Relaxed structures from a DFT study of Mn on Ge's site in GeSe (Pnma)

They can include metastable forms and reference structures, such as a clean host or a free molecule. Learned potentials proposed many of the starting structures, and made any amorphous part.

A periodic cell (Ge23MnSe24, charge +3), relaxed in r2SCAN+rVV10 with forces of up to 0.15 eV/Å left:
48
Lattice="0 -3.7969 -9.0978 0 -11.3908 0 -10.9665 0 -4.5489" pbc="T T T"
Se -9.493 -12.616 -12.077
Se -9.413 -4.623 -11.938
Se -9.349 -8.652 -11.656
Ge -7.23 -12.5 -10.919
Ge -6.892 -8.642 -10.876
Ge -7.009 -4.73 -10.814
Ge -1.397 -12.256 -9.54
Ge -1.316 -8.549 -9.534
Ge -1.43 -4.628 -9.47
Se -7.35 -10.568 -9.256
Se -7.188 -6.682 -9.209
Se -7.692 -2.867 -9.241
Se -3.896 -12.308 -9.102
Se -3.945 -4.737 -9.077
Se -3.804 -8.526 -9.042
Ge -9.595 -6.782 -8.463
Ge -9.735 -10.395 -8.363
Ge -10.429 -3.134 -8.406
Ge -4.157 -10.439 -7.38
Ge -4.156 -6.641 -7.384
Ge -4.281 -2.812 -7.438
Se -1.671 -10.398 -6.787
Se -9.327 -4.825 -6.818
Se -1.798 -2.808 -6.842
Se -9.001 -8.614 -6.746
Se -1.659 -6.632 -6.738
Ge -6.745 -4.682 -6.411
Se -9.4 -12.025 -6.314
Ge -6.878 -12.291 -6.175
Ge -6.228 -8.441 -6.104
Ge -1.313 -12.313 -5.17
Ge -1.376 -4.667 -5.213
Ge -1.345 -8.542 -5.058
Se -6.974 -6.538 -4.626
Se -7.016 -2.875 -4.632
Mn -9.047 -10.597 -4.454
Se -3.722 -4.711 -4.455
Se -3.714 -12.31 -4.429
Se -6.828 -10.398 -4.426
Se -3.816 -8.534 -4.383
Ge -9.503 -6.68 -4.4
Ge -9.483 -2.988 -4.208
Ge -4.066 -2.822 -2.805
Ge -4.051 -10.466 -2.665
Ge -4.089 -6.592 -2.726
Se -1.62 -6.596 -2.18
Se -1.591 -10.387 -2.124
Se -1.601 -2.81 -2.097

A periodic cell (Ge23MnSe24, charge +3, net moment 2 μB), relaxed in r2SCAN+rVV10 with forces of up to 0.26 eV/Å left:
48
Lattice="0 -3.7969 -9.0978 0 -11.3908 0 -10.9665 0 -4.5489" pbc="T T T"
Se -9.48 -12.348 -11.775
Se -9.494 -4.652 -11.717
Se -9.404 -8.479 -11.575
Ge -7.104 -12.272 -10.955
Ge -6.978 -8.464 -10.907
Ge -7.059 -4.675 -10.913
Ge -1.384 -8.596 -9.459
Ge -1.442 -12.402 -9.449
Ge -1.475 -4.815 -9.431
Se -7.286 -10.386 -9.266
Se -7.254 -6.573 -9.22
Se -7.35 -2.747 -9.249
Se -3.943 -12.406 -9.116
Se -3.92 -8.605 -9.112
Se -3.99 -4.827 -9.118
Ge -9.673 -10.408 -8.432
Ge -9.668 -6.61 -8.443
Ge -9.716 -2.785 -8.36
Ge -4.302 -10.504 -7.455
Ge -4.372 -2.921 -7.453
Ge -4.333 -6.733 -7.438
Se -1.807 -10.481 -6.818
Se -1.826 -6.67 -6.8
Se -9.14 -4.713 -6.817
Se -1.868 -2.887 -6.817
Se -9.109 -12.181 -6.685
Se -9.156 -8.567 -6.747
Ge -6.533 -12.264 -6.181
Ge -6.583 -8.456 -6.196
Ge -6.608 -4.654 -6.169
Ge -1.29 -12.373 -5.21
Ge -1.292 -8.562 -5.184
Ge -1.293 -4.753 -5.193
Se -6.824 -10.355 -4.567
Mn -9.345 -10.417 -4.5
Se -7.028 -6.571 -4.523
Se -7.015 -2.779 -4.508
Se -3.691 -12.419 -4.392
Se -3.684 -8.625 -4.377
Se -3.698 -4.837 -4.381
Ge -9.549 -6.545 -4.196
Ge -9.559 -2.807 -4.193
Ge -4.003 -10.524 -2.707
Ge -4.003 -6.721 -2.702
Ge -4.026 -2.922 -2.725
Se -1.543 -10.522 -2.053
Se -1.55 -6.719 -2.056
Se -1.571 -2.905 -2.055

A periodic cell (Ge23MnSe24, charge +1, net moment 4 μB), relaxed in r2SCAN+rVV10:
48
Lattice="0 -3.7969 -9.0978 0 -11.3908 0 -10.9665 0 -4.5489" pbc="T T T"
Ge -9.682 -6.652 -13.079
Mn -10.09 -14.216 -12.718
Se -9.345 -12.193 -11.365
Se -9.24 -8.518 -11.436
Se -9.361 -4.846 -11.346
Ge -6.853 -12.269 -10.882
Ge -6.849 -4.671 -10.893
Ge -6.735 -8.477 -10.828
Ge -1.278 -8.579 -9.591
Se -7.098 -10.377 -9.16
Se -7.04 -6.575 -9.152
Se -7.143 -2.782 -9.205
Se -3.693 -4.804 -9.059
Se -3.739 -12.407 -9.047
Se -3.767 -8.604 -9.031
Ge -9.521 -6.609 -8.674
Ge -9.572 -10.377 -8.647
Ge -9.598 -2.82 -8.64
Ge -4.16 -10.515 -7.367
Ge -4.142 -6.706 -7.38
Ge -4.061 -2.928 -7.401
Se -9.309 -12.305 -6.992
Se -9.277 -4.717 -6.98
Se -9.321 -8.489 -6.932
Se -1.673 -6.679 -6.75
Se -1.546 -2.862 -6.752
Se -1.689 -10.441 -6.738
Ge -6.832 -4.68 -6.298
Ge -6.912 -12.211 -6.183
Ge -6.9 -8.582 -6.184
Ge -1.288 -12.305 -5.064
Ge -1.255 -4.807 -5.073
Ge -1.367 -8.556 -5.039
Se -7.61 -10.423 -4.563
Se -7.168 -6.588 -4.623
Se -7.21 -2.79 -4.622
Se -3.782 -12.421 -4.536
Se -3.854 -8.59 -4.508
Se -3.726 -4.776 -4.474
Ge -9.634 -6.595 -4.001
Ge -4.171 -10.527 -2.857
Ge -4.156 -6.697 -2.824
Ge -4.098 -2.891 -2.809
Se -1.689 -10.468 -2.299
Se -1.656 -6.685 -2.179
Se -1.595 -2.877 -2.197
Ge -1.292 -8.611 -0.599
Ge -1.246 -0.934 -0.617

A periodic cell (Ge23MnSe24, charge -1, net moment 4 μB), relaxed in r2SCAN+rVV10:
48
Lattice="0 -3.7969 -9.0978 0 -11.3908 0 -10.9665 0 -4.5489" pbc="T T T"
Ge -9.675 -10.401 -13.074
Ge -9.688 -6.631 -13.065
Mn -10.251 -14.224 -12.758
Se -9.405 -12.221 -11.363
Se -9.268 -8.512 -11.413
Se -9.384 -4.814 -11.359
Ge -6.909 -12.295 -10.933
Ge -6.891 -4.668 -10.936
Ge -6.766 -8.48 -10.843
Se -7.083 -10.406 -9.188
Se -7.049 -6.577 -9.17
Se -7.103 -2.796 -9.224
Se -3.542 -12.448 -9.055
Se -3.702 -8.588 -9.054
Se -3.594 -4.759 -9.049
Ge -9.564 -10.4 -8.682
Ge -9.54 -6.602 -8.703
Ge -9.571 -2.825 -8.688
Ge -4.06 -10.541 -7.429
Ge -4.049 -6.681 -7.387
Ge -4.066 -2.897 -7.393
Se -9.3 -12.324 -7.019
Se -9.316 -8.495 -6.965
Se -9.286 -4.71 -6.988
Se -1.644 -10.464 -6.697
Se -1.629 -6.663 -6.664
Se -1.612 -2.908 -6.622
Ge -6.855 -4.687 -6.269
Ge -6.899 -12.182 -6.199
Ge -6.907 -8.579 -6.211
Ge -1.351 -12.346 -4.993
Ge -1.402 -8.566 -4.986
Ge -1.382 -4.844 -4.833
Se -7.663 -10.405 -4.602
Se -7.213 -6.603 -4.609
Se -7.229 -2.778 -4.612
Se -3.857 -12.382 -4.52
Se -3.907 -8.574 -4.522
Se -3.875 -4.767 -4.469
Ge -4.185 -10.482 -2.841
Ge -4.125 -6.701 -2.782
Ge -4.097 -2.868 -2.77
Se -1.656 -10.461 -2.368
Se -1.641 -6.669 -2.291
Se -1.59 -2.834 -2.233
Ge -1.237 -4.792 -0.628
Ge -1.144 -0.765 -0.586
Ge -1.056 -8.821 -0.55

A periodic cell (Ge23MnSe24, charge -3, net moment 4 μB), relaxed in r2SCAN+rVV10 with forces of up to 0.11 eV/Å left:
48
Lattice="0 -3.7969 -9.0978 0 -11.3908 0 -10.9665 0 -4.5489" pbc="T T T"
Ge -9.683 -10.477 -13.101
Ge -9.828 -6.566 -13.09
Mn -9.539 -14.219 -13.027
Se -9.317 -12.281 -11.411
Se -9.442 -8.533 -11.412
Se -9.42 -4.771 -11.39
Ge -6.925 -8.491 -10.889
Ge -6.836 -12.301 -10.803
Ge -6.917 -4.719 -10.75
Se -3.678 -12.403 -9.094
Se -7.143 -10.376 -9.139
Se -3.894 -8.58 -9.107
Se -7.235 -6.663 -9.107
Se -3.873 -4.737 -9.131
Se -7.334 -2.793 -9.113
Ge -9.652 -10.444 -8.779
Ge -9.749 -6.679 -8.667
Ge -9.832 -2.826 -8.552
Ge -4.199 -10.544 -7.518
Ge -4.193 -6.604 -7.452
Ge -4.285 -2.869 -7.498
Se -9.24 -12.257 -6.983
Se -9.304 -8.607 -7.014
Se -9.448 -4.758 -6.922
Se -1.803 -10.456 -6.709
Se -1.786 -6.641 -6.727
Se -1.836 -2.901 -6.718
Ge -6.936 -4.665 -6.322
Ge -6.305 -12.279 -6.006
Ge -6.08 -8.467 -5.977
Ge -1.518 -12.41 -5.086
Ge -1.533 -8.513 -5.059
Ge -1.574 -4.725 -4.829
Se -7.2 -6.557 -4.604
Se -4.088 -4.814 -4.646
Se -7.281 -2.818 -4.604
Se -7.066 -10.38 -4.543
Se -3.993 -12.351 -4.393
Se -4.003 -8.608 -4.383
Ge -4.263 -6.617 -2.8
Ge -4.259 -2.986 -2.838
Se -1.538 -10.522 -2.463
Se -1.826 -2.898 -2.387
Ge -4.047 -10.544 -2.35
Se -1.831 -6.694 -2.335
Ge -0.289 -8.989 -0.884
Ge -1.453 -4.764 -0.78
Ge -0.143 -0.531 -0.779

A periodic cell (Ge23MnSe24, charge -2, net moment 5 μB), relaxed in r2SCAN+rVV10 with forces of up to 0.14 eV/Å left:
48
Lattice="0 -3.7969 -9.0978 0 -11.3908 0 -10.9665 0 -4.5489" pbc="T T T"
Ge -9.785 -10.391 -13.016
Ge -9.796 -6.614 -13.018
Mn -10.228 -14.201 -12.689
Se -9.296 -8.5 -11.366
Se -9.394 -12.209 -11.313
Se -9.385 -4.803 -11.31
Ge -6.89 -12.27 -10.925
Ge -6.775 -8.475 -10.853
Ge -6.881 -4.68 -10.939
Se -7.043 -10.389 -9.167
Se -7.033 -6.577 -9.162
Se -7.106 -2.794 -9.23
Se -3.454 -12.464 -9.066
Se -3.721 -8.597 -9.074
Se -3.437 -4.707 -9.014
Ge -9.541 -10.388 -8.718
Ge -9.537 -6.605 -8.74
Ge -9.581 -2.799 -8.683
Ge -3.991 -10.566 -7.448
Ge -3.968 -6.639 -7.404
Ge -4.015 -2.876 -7.369
Se -9.312 -12.299 -7.013
Se -9.303 -8.497 -6.984
Se -9.335 -4.703 -7.005
Se -1.598 -10.477 -6.688
Se -1.607 -6.667 -6.626
Se -1.623 -2.927 -6.493
Ge -6.9 -4.682 -6.27
Ge -6.913 -12.19 -6.171
Ge -6.907 -8.565 -6.181
Ge -1.423 -8.56 -4.98
Ge -1.382 -12.369 -4.942
Se -7.649 -10.397 -4.57
Se -7.304 -6.588 -4.613
Se -4.03 -4.824 -4.604
Ge -1.493 -4.819 -4.575
Se -7.307 -2.783 -4.61
Se -3.892 -12.358 -4.506
Se -3.933 -8.637 -4.508
Ge -4.216 -6.702 -2.85
Ge -4.183 -2.938 -2.863
Ge -4.111 -10.509 -2.761
Se -1.549 -10.461 -2.401
Se -1.749 -6.689 -2.393
Se -1.725 -2.924 -2.419
Ge -1.326 -4.794 -0.781
Ge -0.934 -8.941 -0.527
Ge -0.921 -0.575 -0.511

A periodic cell (Ge23MnSe24, net moment 5 μB), relaxed in r2SCAN+rVV10 with forces of up to 0.13 eV/Å left:
48
Lattice="0 -3.7969 -9.0978 0 -11.3908 0 -10.9665 0 -4.5489" pbc="T T T"
Ge -9.644 -10.387 -13.085
Ge -9.672 -6.631 -13.078
Mn -10.107 -14.2 -12.775
Se -9.386 -12.183 -11.355
Se -9.262 -8.504 -11.429
Se -9.375 -4.827 -11.353
Ge -6.899 -12.266 -10.897
Ge -6.871 -4.691 -10.922
Ge -6.759 -8.478 -10.837
Ge -1.259 -8.572 -9.57
Se -7.085 -10.378 -9.154
Se -7.036 -6.59 -9.153
Se -7.128 -2.801 -9.228
Se -3.662 -4.805 -9.071
Se -3.729 -12.398 -9.042
Se -3.754 -8.594 -9.037
Ge -9.575 -10.387 -8.678
Ge -9.53 -6.613 -8.684
Ge -9.586 -2.84 -8.661
Ge -4.153 -10.5 -7.362
Ge -4.114 -6.695 -7.382
Ge -4.068 -2.934 -7.403
Se -9.313 -12.327 -7.008
Se -9.312 -8.495 -6.954
Se -9.267 -4.721 -6.971
Se -1.68 -10.467 -6.724
Se -1.652 -6.69 -6.735
Se -1.575 -2.869 -6.727
Ge -6.834 -4.683 -6.282
Ge -6.915 -12.216 -6.217
Ge -6.909 -8.547 -6.217
Ge -1.235 -4.813 -5.063
Ge -1.316 -12.328 -5.037
Ge -1.367 -8.578 -5.025
Se -7.614 -10.404 -4.612
Se -7.19 -6.581 -4.601
Se -7.222 -2.795 -4.614
Se -3.808 -12.425 -4.522
Se -3.857 -8.576 -4.506
Se -3.725 -4.791 -4.455
Ge -4.189 -10.515 -2.849
Ge -4.135 -6.697 -2.794
Ge -4.069 -2.904 -2.783
Se -1.689 -10.46 -2.303
Se -1.631 -6.688 -2.164
Se -1.561 -2.861 -2.177
Ge -1.29 -8.614 -0.585
Ge -1.211 -0.912 -0.614

A periodic cell (Ge23MnSe24, charge +2, net moment 3 μB), relaxed in r2SCAN+rVV10 with forces of up to 0.26 eV/Å left:
48
Lattice="0 -3.7969 -9.0978 0 -11.3908 0 -10.9665 0 -4.5489" pbc="T T T"
Se -9.42 -12.394 -11.731
Se -9.474 -4.735 -11.641
Se -9.365 -8.552 -11.548
Ge -7.019 -12.328 -10.922
Ge -6.926 -8.508 -10.885
Ge -7.028 -4.697 -10.882
Ge -1.39 -12.349 -9.541
Ge -1.364 -8.563 -9.546
Ge -1.421 -4.785 -9.503
Se -7.279 -10.429 -9.226
Se -7.241 -6.598 -9.211
Se -7.378 -2.781 -9.198
Se -3.873 -12.392 -9.069
Se -3.867 -8.59 -9.063
Se -3.923 -4.8 -9.065
Ge -9.684 -10.426 -8.472
Ge -9.676 -6.634 -8.508
Ge -9.767 -2.817 -8.404
Ge -4.223 -10.499 -7.407
Ge -4.256 -6.71 -7.386
Ge -4.267 -2.906 -7.39
Se -1.732 -10.457 -6.813
Se -9.235 -8.562 -6.807
Se -1.759 -6.659 -6.784
Se -9.245 -4.734 -6.847
Se -1.775 -2.864 -6.805
Se -9.227 -12.182 -6.673
Ge -6.656 -12.286 -6.267
Ge -6.667 -8.458 -6.299
Ge -6.712 -4.667 -6.258
Ge -1.288 -12.352 -5.179
Ge -1.287 -4.74 -5.162
Ge -1.294 -8.548 -5.148
Se -6.913 -10.365 -4.665
Se -7.069 -6.588 -4.599
Se -7.068 -2.795 -4.574
Se -3.711 -12.388 -4.44
Mn -9.416 -10.5 -4.423
Se -3.706 -8.589 -4.422
Se -3.715 -4.796 -4.431
Ge -9.583 -6.622 -4.171
Ge -9.593 -2.875 -4.138
Ge -4.078 -10.498 -2.754
Ge -4.087 -6.694 -2.762
Ge -4.1 -2.894 -2.777
Se -1.605 -10.48 -2.119
Se -1.618 -6.674 -2.132
Se -1.635 -2.87 -2.118

A periodic cell (Ge23MnSe24, charge +2, net moment 5 μB), relaxed in r2SCAN+rVV10 with forces of up to 0.17 eV/Å left:
48
Lattice="0 -3.7969 -9.0978 0 -11.3908 0 -10.9665 0 -4.5489" pbc="T T T"
Se -9.394 -12.337 -11.658
Se -9.446 -4.744 -11.612
Se -9.308 -8.53 -11.537
Ge -6.986 -12.292 -10.898
Ge -6.875 -8.491 -10.855
Ge -7.001 -4.685 -10.853
Ge -1.378 -12.381 -9.515
Ge -1.354 -8.589 -9.516
Ge -1.407 -4.814 -9.485
Se -7.292 -10.399 -9.206
Se -7.242 -6.59 -9.189
Se -7.387 -2.767 -9.197
Se -3.878 -12.424 -9.07
Se -3.868 -8.617 -9.066
Se -3.913 -4.831 -9.051
Ge -9.707 -10.415 -8.497
Ge -9.686 -6.63 -8.516
Ge -9.787 -2.788 -8.423
Ge -4.265 -10.527 -7.424
Ge -4.285 -6.75 -7.394
Ge -4.288 -2.925 -7.396
Se -9.277 -4.731 -6.876
Se -1.773 -10.443 -6.811
Se -9.29 -8.567 -6.805
Se -1.78 -6.646 -6.785
Se -1.789 -2.853 -6.813
Se -9.257 -12.205 -6.723
Ge -6.717 -12.278 -6.319
Ge -6.728 -8.482 -6.317
Ge -6.776 -4.666 -6.295
Ge -1.206 -12.338 -5.218
Ge -1.229 -8.546 -5.186
Ge -1.217 -4.724 -5.193
Se -6.923 -10.383 -4.679
Se -7.068 -6.588 -4.641
Se -7.1 -2.775 -4.627
Se -3.645 -12.382 -4.439
Se -3.649 -8.587 -4.417
Se -3.652 -4.784 -4.438
Mn -9.434 -10.475 -4.3
Ge -9.587 -6.614 -4.141
Ge -9.619 -2.868 -4.12
Ge -4.075 -10.5 -2.785
Ge -4.076 -6.688 -2.798
Ge -4.077 -2.892 -2.813
Se -1.633 -10.507 -2.086
Se -1.641 -6.689 -2.099
Se -1.651 -2.893 -2.087

A periodic cell (Ge23MnSe24, charge +5), relaxed in r2SCAN+rVV10 with forces of up to 0.14 eV/Å left:
48
Lattice="0 -3.7969 -9.0978 0 -11.3908 0 -10.9665 0 -4.5489" pbc="T T T"
Se -9.932 -12.563 -12.473
Se -9.843 -4.5 -12.417
Se -9.675 -8.52 -11.964
Ge -7.577 -12.323 -11.34
Ge -7.467 -4.681 -11.286
Ge -7.219 -8.504 -11.228
Se -7.36 -10.477 -9.615
Se -7.327 -6.53 -9.564
Se -7.441 -2.775 -9.621
Se -4.077 -12.383 -9.172
Se -4.161 -8.564 -9.218
Se -4.078 -4.681 -9.227
Ge -1.515 -12.262 -9.062
Ge -1.598 -8.608 -9.14
Ge -1.508 -4.894 -9.024
Ge -9.541 -10.349 -8.415
Ge -9.56 -6.648 -8.409
Ge -9.633 -2.778 -8.369
Ge -4.613 -10.472 -7.551
Ge -4.632 -6.658 -7.592
Ge -4.536 -2.853 -7.513
Se -8.738 -4.715 -6.89
Se -8.764 -12.245 -6.804
Se -2.177 -10.519 -6.764
Se -8.654 -8.588 -6.8
Se -2.186 -6.672 -6.773
Se -2.144 -2.874 -6.695
Ge -6.297 -12.293 -6.034
Ge -6.222 -4.697 -5.99
Ge -6.085 -8.506 -5.93
Ge -1.507 -8.576 -5.204
Ge -1.429 -12.381 -5.145
Ge -1.482 -4.809 -5.127
Mn -9.392 -10.417 -4.941
Ge -9.375 -6.518 -4.689
Ge -9.387 -2.883 -4.646
Se -7.084 -10.412 -4.454
Se -6.833 -6.627 -4.356
Se -6.853 -2.795 -4.389
Se -3.812 -8.713 -4.122
Se -3.755 -4.8 -4.144
Se -3.685 -12.342 -4.036
Ge -3.897 -6.734 -2.466
Ge -3.841 -2.917 -2.397
Ge -3.34 -10.515 -2.336
Se -1.371 -6.719 -1.775
Se -1.332 -2.889 -1.732
Se -0.682 -10.45 -1.329

A periodic cell (Ge23MnSe24, charge -3), relaxed in r2SCAN+rVV10:
48
Lattice="0 -3.7969 -9.0978 0 -11.3908 0 -10.9665 0 -4.5489" pbc="T T T"
Ge -10.146 -10.353 -13.034
Ge -9.84 -6.589 -12.91
Mn -10.405 -14.368 -12.586
Se -9.584 -12.334 -11.401
Se -9.294 -8.489 -11.277
Se -9.358 -4.778 -11.226
Ge -7.031 -12.329 -11.133
Ge -6.822 -4.7 -10.987
Ge -6.786 -8.493 -10.888
Se -7.072 -10.486 -9.301
Se -7.035 -2.779 -9.319
Se -6.971 -6.582 -9.171
Se -3.163 -12.382 -9.039
Se -3.692 -8.549 -9.026
Se -3.283 -4.673 -9.011
Ge -9.495 -6.59 -8.919
Ge -9.552 -10.446 -8.81
Ge -9.498 -2.829 -8.807
Ge -3.936 -10.588 -7.458
Ge -3.915 -6.571 -7.377
Ge -3.819 -2.8 -7.403
Se -9.323 -12.364 -7.104
Se -9.358 -8.537 -7.129
Se -9.346 -4.707 -7.089
Se -1.569 -10.394 -6.601
Se -1.569 -6.643 -6.575
Se -1.418 -2.909 -6.516
Ge -6.986 -4.762 -6.273
Ge -7.07 -12.143 -6.074
Ge -7.134 -8.702 -6.072
Ge -1.291 -12.312 -4.87
Ge -1.422 -8.504 -4.872
Se -7.586 -6.639 -4.657
Ge -1.422 -4.812 -4.572
Se -3.961 -4.735 -4.615
Se -7.392 -2.821 -4.606
Se -3.836 -12.34 -4.545
Se -3.927 -8.597 -4.491
Se -8.088 -10.48 -4.437
Ge -4.203 -6.645 -2.858
Ge -4.11 -2.862 -2.858
Ge -3.98 -10.499 -2.721
Se -1.487 -10.366 -2.381
Se -1.646 -2.83 -2.396
Se -1.77 -6.642 -2.348
Ge -1.315 -4.744 -0.785
Ge -0.791 -0.317 -0.403
Ge -0.424 -8.903 -0.204

A periodic cell (Ge23MnSe24, charge +1, net moment 4 μB), relaxed in HSE06:
48
Lattice="0 -3.7969 -9.0978 0 -11.3908 0 -10.9665 0 -4.5489" pbc="T T T"
Ge -9.637 -10.388 -13.093
Ge -9.686 -6.663 -13.065
Mn -10.078 -14.207 -12.709
Se -9.227 -8.523 -11.42
Se -9.338 -12.17 -11.349
Se -9.354 -4.857 -11.336
Ge -6.863 -12.262 -10.875
Ge -6.855 -4.675 -10.899
Ge -6.733 -8.47 -10.832
Ge -1.288 -8.583 -9.588
Se -7.109 -10.362 -9.161
Se -7.046 -6.573 -9.157
Se -7.156 -2.786 -9.217
Se -3.692 -4.811 -9.068
Se -3.729 -12.411 -9.042
Se -3.771 -8.605 -9.039
Ge -9.517 -6.597 -8.67
Ge -9.575 -10.376 -8.649
Ge -9.599 -2.818 -8.634
Ge -4.153 -10.515 -7.374
Ge -4.133 -6.712 -7.39
Ge -4.064 -2.937 -7.405
Se -9.31 -12.3 -6.997
Se -9.303 -8.482 -6.958
Se -9.273 -4.711 -6.97
Se -1.689 -10.453 -6.74
Se -1.676 -6.674 -6.742
Se -1.575 -2.858 -6.74
Ge -6.832 -4.685 -6.29
Ge -6.918 -12.215 -6.179
Ge -6.901 -8.566 -6.18
Ge -1.283 -12.309 -5.061
Ge -1.367 -8.562 -5.052
Ge -1.251 -4.8 -5.068
Se -7.593 -10.414 -4.573
Se -7.177 -6.582 -4.609
Se -7.23 -2.801 -4.62
Se -3.768 -12.415 -4.536
Se -3.841 -8.584 -4.511
Se -3.722 -4.794 -4.479
Ge -4.169 -10.52 -2.866
Ge -4.15 -6.703 -2.821
Ge -4.077 -2.898 -2.824
Se -1.696 -10.481 -2.316
Se -1.66 -6.692 -2.176
Se -1.595 -2.873 -2.184
Ge -1.304 -8.629 -0.616
Ge -1.258 -0.928 -0.617

A periodic cell (Ge23MnSe24, net moment 5 μB), relaxed in HSE06:
48
Lattice="0 -3.7969 -9.0978 0 -11.3908 0 -10.9665 0 -4.5489" pbc="T T T"
Ge -9.629 -10.384 -13.078
Ge -9.662 -6.64 -13.073
Mn -10.082 -14.19 -12.781
Se -9.259 -8.506 -11.416
Se -9.385 -4.825 -11.354
Se -9.391 -12.177 -11.342
Ge -6.914 -12.27 -10.894
Ge -6.896 -4.684 -10.915
Ge -6.771 -8.478 -10.825
Ge -1.274 -8.572 -9.57
Se -7.096 -10.384 -9.155
Se -7.047 -6.579 -9.153
Se -7.148 -2.801 -9.226
Se -3.664 -4.801 -9.074
Se -3.733 -12.411 -9.045
Se -3.76 -8.593 -9.041
Ge -9.572 -10.382 -8.655
Ge -9.529 -6.611 -8.668
Ge -9.594 -2.832 -8.649
Ge -4.134 -10.506 -7.373
Ge -4.11 -6.694 -7.385
Ge -4.064 -2.938 -7.399
Se -9.313 -12.317 -7.001
Se -9.274 -4.718 -6.965
Se -9.313 -8.488 -6.94
Se -1.669 -10.462 -6.731
Se -1.648 -6.691 -6.748
Se -1.58 -2.872 -6.723
Ge -6.849 -4.682 -6.267
Ge -6.915 -12.206 -6.216
Ge -6.907 -8.552 -6.216
Ge -1.227 -4.819 -5.07
Ge -1.3 -12.326 -5.044
Ge -1.357 -8.573 -5.039
Se -7.594 -10.402 -4.616
Se -7.181 -6.588 -4.596
Se -7.222 -2.783 -4.606
Se -3.792 -12.424 -4.53
Se -3.841 -8.579 -4.514
Se -3.702 -4.794 -4.453
Ge -4.186 -10.518 -2.872
Ge -4.124 -6.707 -2.803
Ge -4.06 -2.901 -2.792
Se -1.706 -10.466 -2.322
Se -1.63 -6.694 -2.158
Se -1.563 -2.866 -2.178
Ge -1.311 -8.635 -0.6
Ge -1.243 -0.908 -0.625

A periodic cell (Ge23MnSe24, charge -1, net moment 4 μB), relaxed in HSE06:
48
Lattice="0 -3.7969 -9.0978 0 -11.3908 0 -10.9665 0 -4.5489" pbc="T T T"
Ge -9.68 -10.392 -13.07
Ge -9.69 -6.64 -13.059
Mn -10.217 -14.231 -12.737
Se -9.264 -8.511 -11.408
Se -9.411 -12.188 -11.339
Se -9.383 -4.845 -11.33
Ge -6.931 -12.276 -10.925
Ge -6.9 -4.685 -10.933
Ge -6.774 -8.478 -10.835
Se -7.089 -10.394 -9.17
Se -7.048 -6.58 -9.157
Se -7.13 -2.796 -9.236
Se -3.543 -12.442 -9.062
Se -3.698 -8.584 -9.059
Se -3.594 -4.761 -9.05
Ge -9.568 -10.388 -8.676
Ge -9.538 -6.607 -8.695
Ge -9.589 -2.827 -8.674
Ge -4.037 -10.537 -7.428
Ge -4.031 -6.683 -7.388
Ge -4.045 -2.896 -7.396
Se -9.306 -12.324 -7.017
Se -9.309 -8.49 -6.967
Se -9.277 -4.712 -6.984
Se -1.628 -10.46 -6.702
Se -1.624 -6.664 -6.655
Se -1.62 -2.918 -6.608
Ge -6.856 -4.687 -6.262
Ge -6.917 -12.191 -6.195
Ge -6.917 -8.573 -6.203
Ge -1.34 -12.345 -5
Ge -1.392 -8.568 -4.985
Ge -1.378 -4.847 -4.829
Se -7.655 -10.404 -4.6
Se -7.224 -6.6 -4.602
Se -7.244 -2.788 -4.604
Se -3.837 -12.382 -4.525
Se -3.888 -8.572 -4.526
Se -3.877 -4.771 -4.49
Ge -4.166 -10.482 -2.851
Ge -4.122 -6.686 -2.799
Ge -4.085 -2.875 -2.792
Se -1.654 -10.463 -2.381
Se -1.647 -6.661 -2.317
Se -1.597 -2.842 -2.246
Ge -1.085 -8.815 -0.569
Ge -1.248 -4.797 -0.649
Ge -1.167 -0.779 -0.61

A periodic cell (Ge23MnSe24, charge -2, net moment 5 μB), relaxed in HSE06:
48
Lattice="0 -3.7969 -9.0978 0 -11.3908 0 -10.9665 0 -4.5489" pbc="T T T"
Ge -9.761 -10.38 -13.02
Ge -9.772 -6.633 -13.018
Mn -10.183 -14.209 -12.67
Se -9.27 -8.501 -11.363
Se -9.397 -12.179 -11.294
Se -9.383 -4.833 -11.294
Ge -6.911 -12.263 -10.913
Ge -6.897 -4.686 -10.926
Ge -6.767 -8.476 -10.836
Se -7.063 -10.385 -9.158
Se -7.046 -6.58 -9.152
Se -7.136 -2.791 -9.231
Se -3.458 -12.482 -9.064
Se -3.711 -8.599 -9.09
Se -3.438 -4.694 -9.001
Ge -9.556 -10.378 -8.693
Ge -9.541 -6.607 -8.721
Ge -9.597 -2.797 -8.67
Ge -3.98 -10.568 -7.462
Ge -3.949 -6.644 -7.413
Ge -4.006 -2.875 -7.351
Se -9.315 -12.296 -7.006
Se -9.301 -8.486 -6.978
Se -9.325 -4.704 -6.992
Se -1.6 -10.477 -6.696
Se -1.602 -6.676 -6.625
Se -1.628 -2.933 -6.489
Ge -6.897 -4.671 -6.257
Ge -6.921 -12.189 -6.171
Ge -6.915 -8.556 -6.179
Ge -1.424 -8.565 -4.987
Ge -1.375 -12.365 -4.95
Se -7.632 -10.392 -4.571
Se -7.294 -6.583 -4.6
Se -4.02 -4.834 -4.616
Ge -1.493 -4.823 -4.583
Se -7.297 -2.781 -4.59
Se -3.876 -12.355 -4.521
Se -3.925 -8.636 -4.518
Ge -4.213 -6.704 -2.866
Ge -4.181 -2.941 -2.892
Ge -4.106 -10.507 -2.779
Se -1.563 -10.466 -2.418
Se -1.758 -6.685 -2.414
Se -1.736 -2.93 -2.438
Ge -1.328 -4.796 -0.806
Ge -0.974 -8.943 -0.546
Ge -0.958 -0.56 -0.52
